compound  symmetry  system  functional  remark  result  measured
Ag3BiO3  I41  -  r2SCAN  -  total magnetic moment per atom 0.00 μB per atom  -
Ti15WS32  R-3m  -  r2SCAN  -  shear elastic modulus 34 GPa; Young's modulus of elasticity 85 GPa  -
Y2W3Ge4  Pnma  -  r2SCAN  -  total magnetic moment per atom 0.00 μB per atom  -
RuC4O4  Ibam  -  DD-RSH-CAM with spin-orbit coupling  -  calculated band-gap energy 4.31 eV  -
Ca₂Pt₃O₈  R3̄m  v_O× defect  r2SCAN  -  total magnetic moment change ΔM upon vacancy formation 0.00 μ_B  -
Ba₈V₇O₂₂  R3̄m  -  HSE06  -  calculated lowest direct bandgap 0.74 eV; calculated band gap with SOC 0.35 eV  -
Ca₄B₆O₁₃  I4̄3m  -  HSE06  -  calculated band-gap energy 6.72 eV  -
SbAs3Se6  P21/m  -  r²SCAN+rVV10  -  shear elastic modulus 11 GPa; Young's modulus of elasticity 30 GPa  -
AgRhO₂  P6₃/mmc  -  r²SCAN+U+rVV10  -  E_f -0.77 eV per atom  -
ThZr2Fe9  R-3m  -  r2SCAN  -  bulk modulus K 137 GPa  -
Li(NH₃)I  Cmc2₁  -  r²SCAN+rVV10  -  volume 15.8 Å³/atom  -
Mg3RuO6  R-3  -  r2SCAN  -  bulk modulus K 143 GPa  -
CaCN₂  R3̄m  -  HSE06  -  calculated lowest direct bandgap 5.68 eV  -
Y₂ScS₃  P3̄m1  -  PBEsol  -  bulk modulus K 105 GPa  -
Zn₂SiO₄-IV  -  Ga_Si defect  r²SCAN, against HSE06's band edges  -  acceptor level above the VBM 1.69 eV; distance of the deepest charge transition level from the closer band edge 1.69 eV  -
Zr₄Ni₃As₈  P4̄m2  -  r2SCAN  -  volume 17.1 Å³/atom  -
Ba₃LaO₄ (001)  C2/m  -  r2SCAN  -  surface energy σ 0.44 J m⁻²  -
TlInS₂-III  -  -  HSE06  -  calculated lowest direct bandgap 1.98 eV; calculated band gap with SOC 0.83 eV  TlInS2 (C2/c): band gap = 2.2 eV (indirect); TlInS2 (monoclinic layered, C2/c): smallest direct gap = 2.28 eV (300 K, optical measurements)
GaAl7Ge8O28  P1  -  HSE06  -  calculated band-gap energy 5.48 eV  -
La₂IrGe  P2₁/m  -  r2SCAN  -  E_f -0.85 eV per atom  -
Dy2Pd2Ge3  Cmcm  -  r2SCAN  -  E_f -0.92 eV per atom  -
CaIrGe₂  Immm  face: (0 0 1), rich: Ca  r2SCAN  -  surface energy of the most stable (001) termination in the Ca-rich limit 0.73 J m⁻²  -
Sc6Cu5Ge  Immm  -  r2SCAN  -  bulk modulus K 95 GPa  -
L12 Ni₃In (111)  -  -  r2SCAN  on (111), next to Ni  N₂ dissociation barrier relative to the adsorbed molecule at the r2SCAN level 2.69 eV; dissociative adsorption barrier of gas-phase N₂ (r2SCAN) 2.34 eV; EFS(N₂ dissociation, adjacent fragments, r²SCAN) 0.61 eV; energy of the N₂ dissociation transition state with the r2SCAN functional 2.344 eV  -
AgIn  Pnma  -  RPBE  on (210)  electrochemical double layer capacitance per unit area at the RPBE level 17.3 μF/cm²; potential of zero charge (RPBE) -0.81 V  -
Rb3AuPb4  Pmmn  -  r2SCAN  -  shear elastic modulus 7 GPa; Young's modulus of elasticity 18 GPa  -
SrPdIn  Pnma  -  PBEsol  -  Wulff-shape surface energy Σγ_hkl A_hkl/ΣA_hkl 0.771 J m⁻²; Wulff area fraction of the main facet family 38 %; Wulff shape flatness 1.13; elongation of the Wulff polyhedron 1.06; sphericity of the equilibrium crystal shape 0.94; energy of formation for a particle 5 nanometres in size -0.511 eV per atom  -
Sc₅Ga₂Te₂  Cmce  -  r2SCAN  -  total magnetic moment per atom 0.33 μB per atom  -
AcAlO₃  Pm3̄m  face: (2 1 1), atoms: as cut  a search for surface states (r²SCAN)  -  calculated energy range of the band gap covered by surface states 2.89 eV; calculated extent of occupied surface states into the band gap 1.11 eV; calculated intrusion of empty surface bands into the bulk gap 1.79 eV  -
BaGaN (001)  C2/m  -  r2SCAN  -  surface energy σ 0.87 J m⁻²  -
ZnInAlSe₄  I4̄  -  r²SCAN+rVV10  -  volume 25.5 Å³/atom  -
GdTa₃O₉  P2₁/m  -  r2SCAN  the magnetic order is undecided  total magnetic moment per atom 0.00 μB per atom  -